DFT results

| Crystal | Symmetry | System | Theory | Remark | Highest optical phonon frequency at Γ [cm^-1] | experimental value |
|---|---|---|---|---|---|---|
| FeB-type HfSi | - | +3.38% [010]/[100] shear strain | GGA-PBEsol | without LO-TO splitting | 418 | - |
| Heusler MnCo2Si | - | +1% (001) biaxial strain, out-of-plane dimension fixed | GGA-PBEsol | without LO-TO splitting | 313 | - |
| ScZnGa5 | P4/mmm, No. 123 | - | SevenNet-0 (machine-learned potential) | without LO-TO splitting | 188 | - |
| 9R-BaRuO3 | R-3m | - | GGA-PBEsol | without LO-TO splitting | 671 | highest zone-centre phonon = 625 cm⁻¹ (9-layer polytype, single crystal, 300 K, Raman scattering) |
| In2Ga2AsP2Sb | P2, No. 3 | at p = 1.5 GPa | r2SCAN meta-GGA | without LO-TO splitting | 323 | - |
| LaSr4 | R-3m, No. 166 | - | HSE06 hybrid DFT | without LO-TO splitting | 102 | - |
| CuSn2 | Fm-3m, No. 225 | with the lattice vectors of IrSn2 | HSE06 hybrid DFT | without LO-TO splitting | 143 | - |
| K2Li2SnTe4 | Fmm2, No. 42 | +2.4% (001) biaxial strain | GGA-PBEsol | without LO-TO splitting | 356 | - |
| CdAg2TiS4 | I-4, No. 82 | - | r2SCAN+D3(BJ)-ATM | without LO-TO splitting | 407 | - |
| Cs2KInBr4 | P2/m, No. 10 | - | GGA-PBEsol | without LO-TO splitting | 111 | - |
| WCoPt | Imm2, No. 44 | uniaxial strain ∥ [010]: -2% | GGA-PBEsol | without LO-TO splitting | 234 | - |
| CdO | I4/m, No. 87 | - | CAM-B3LYP | without LO-TO splitting | 580 | CdO (rocksalt, Fm-3m): highest zone-centre phonon = 262 cm⁻¹ (infrared measurements) |
| Ag5Sn | P-62m | +1% biaxial strain in the (0001) plane | GGA-PBEsol | without LO-TO splitting | 165 | - |
| AgPbSeF | P4/nmm, No. 129 | -1.5% (001) biaxial strain | GGA-PBEsol | without LO-TO splitting | 252 | - |
| HgZn3S3Se | R3m, No. 160 | - | r2SCAN meta-GGA | without LO-TO splitting | 302 | - |
| Rb2NbCl3F | Immm, No. 71 | - | MACE-MPA-0 (machine-learned potential) | without LO-TO splitting | 334 | - |